* Sr2AlRhO6 in Fm-3m: r2SCAN cell volume per atom 11.3 Å3/atom
* LiBaV2Si4O12 in C2/m: r2SCAN+U cell volume per atom 11.3 Å3/atom
* TiNb3O6 in R-3: HSE06 cell volume per atom 12.9 Å3/atom
* BaSnIr2O6 in R-3: HSE06 cell volume per atom 15.8 Å3/atom
* Ni2AlSi3 in P-4m2: r2SCAN cell volume per atom 13.2 Å3/atom
* PrNiO3 in Pnma: r2SCAN cell volume per atom 11.1 Å3/atom; vs measured: volume = 11.11 Å³/atom (diffraction)
* Hf2ZrO3 in P-62m: r2SCAN cell volume per atom 12.6 Å3/atom
* Ta2B in P4_2/mnm: r2SCAN cell volume per atom 14.9 Å3/atom; vs measured: Ta2B (I4/mcm): volume = 13.56 Å³/atom (diffraction)
* BaSr6PbBe4Ti7O26 in P1: r2SCAN cell volume per atom 11.6 Å3/atom
* HfZrCN in R3m: r2SCAN cell volume per atom 12.3 Å3/atom
* In2Ga3O6N in P63mc: r2SCAN cell volume per atom 11.5 Å3/atom
* Ba9Cd4Sb8Te in Pbam: r2SCAN+rVV10 cell volume per atom 37.3 Å3/atom
* In2SiTe in I-42d: r2SCAN cell volume per atom 31.9 Å3/atom
* SrHgHfZrO6 in Pc: r2SCAN cell volume per atom 13.5 Å3/atom
* FeBe2Al4 in Cmcm: r2SCAN cell volume per atom 12.9 Å3/atom
* KPt2Be2 in I4/mmm: r2SCAN cell volume per atom 19.7 Å3/atom